In experiments on unstrained As (R-3m), the volume is 21.33 Å³/atom (78 K, diffraction).
Q: What does PET-OMat-S+D3(BJ) (machine-learned potential) give for gray arsenic ((0001) in-plane biaxial strain of -2.4%) (remark: doubtful: it relaxed to a cell whose proportions differ from the given one's by over 8%)?
A: The cell volume per atom is 20.6 Å3/atom.